Calculated properties

hexagonal Si1 Sn1 [P63mc, No. 186] | revTPSS | calculated minimum direct energy gap 0.226 eV
orthorhombic K1 La1 O6 Zr2 [Amm2, No. 38] | r²SCAN | calculated minimum direct energy gap 4.138 eV
rhombohedral H1 Li2 N1 [R3m, No. 160] | HSE03 | calculated minimum direct energy gap 3.792 eV
cubic Bi1 Cs3 [Fm-3m, No. 225] | HSE | calculated minimum direct energy gap 1.426 eV
rutile TiO2 | GW (G0W0 from PBE) | calculated minimum direct energy gap 3.196 eV [observed: smallest direct gap = 3.2 eV (rutile)]
YScSi2O7 [C2] | PBE0 | calculated minimum direct energy gap 7.582 eV
monoclinic Si7 Sn1 [Pm, No. 6], -0.5% biaxial strain in the (001) plane | HSE06@PBE | calculated minimum direct energy gap 0.790 eV
monoclinic Al1 Cs2 Ga1 S4 [C2, No. 5], +2.4% biaxial strain in the (001) plane | GGA-PBEsol | calculated minimum direct energy gap 3.079 eV
NaLiO [F-43m] | GGA-PBEsol | calculated minimum direct energy gap 2.842 eV
ScAlO3 [R-3c] | PW91 | calculated minimum direct energy gap 3.929 eV
monoclinic Cl8 Ti1 Zr1 [P2, No. 3], +1.5% biaxial strain in the (001) plane | GW (G0W0 from PBE) | calculated minimum direct energy gap 5.106 eV
51R-SiC [R3m, No. 160] | HSE | calculated minimum direct energy gap 4.104 eV [observed: SiC (3C, F-43m): smallest direct gap = 5.8 eV (X5v-X1c critical point transition, assigned with band calculation, reflectivity)]
tetragonal O4 Si1 Ti1 [P-421m, No. 113], on the lattice of GeSiO4 | HSEsol | calculated minimum direct energy gap 3.338 eV
sulvanite-type Cu3TaSe4 | r2SCAN+D3(BJ) | calculated minimum direct energy gap 2.196 eV
monoclinic CsH2PO4 [P21/m, No. 11], +2.25% shear strain between [001] and [010] | LAK | calculated minimum direct energy gap 5.862 eV
monoclinic Al2 Ga1 N4 Sc1 [Pm, No. 6], +3.6% shear strain between [001] and [010] | GGA-PBE | calculated minimum direct energy gap 3.244 eV
tetragonal Cd2 Hg1 Te3 [I-4m2, No. 119], -2.4% biaxial strain in the (001) plane, other dimensions held | GGA-PBEsol | calculated minimum direct energy gap 0.223 eV
delafossite AgAlO2 [R-3m, No. 166] | GGA-PBE | calculated minimum direct energy gap 2.923 eV
orthorhombic As1 B2 Ga2 N3 [Pmm2, No. 25], at 2 GPa | GW (G0W0 from PBE) | calculated minimum direct energy gap 2.314 eV
diamond cubic Si [Fd-3m] | GW (G0W0 from PBE) (remark: doubtful: the step to a band edge, which was taken from another method's bands, may not hold here) | calculated minimum direct energy gap 3.181 eV [observed: smallest direct gap = 3.4 eV (diamond, approximate)]
trigonal Cd1 Pb2 Se1 Te2 [P3m1, No. 156] | GGA-PBE | calculated minimum direct energy gap 1.347 eV
trigonal Al1 N2 Y1 [P3m1, No. 156], -2.4% biaxial strain in the (0001) plane | r²SCAN | calculated minimum direct energy gap 2.933 eV
Mg4CBr4 [I4/mmm], at 3 GPa | HSE06@PBE | calculated minimum direct energy gap 1.980 eV
stishovite (SiO2) [P42/mnm] | LDA | calculated minimum direct energy gap 5.293 eV [observed: optical gap = 8.75 eV (single crystal, 290 K, optical absorption threshold)]